Calculated properties

Within PBE, the orthorhombic NbW(010) surface [Cmme] (4.6 Å film) is found to have a surface energy of 2.69 J/m².
When MoSSe (P3m1) is measured, the optical gap is 1.68 eV (film, 1 layer, photoluminescence). Within HSE06, a sheet of 3R-MoSSe [R3m] (3 layers) is found to have a computed band gap of 0.87 eV.
orthorhombic Al2Cl3F3 [Fmmm] was studied in SevenNet-l3i5 (machine-learned potential), where its elastic Debye temperature equals 538.9 K.
Within PBE, the monoclinic Te5Se(100) surface [C2] (5.8 Å film) is found to have a mean distance to the nearest neighbour of 2.973 Å, a distance between the film's outermost nuclei of 3.215 Å and a shortest distance between two atoms of 2.934 Å.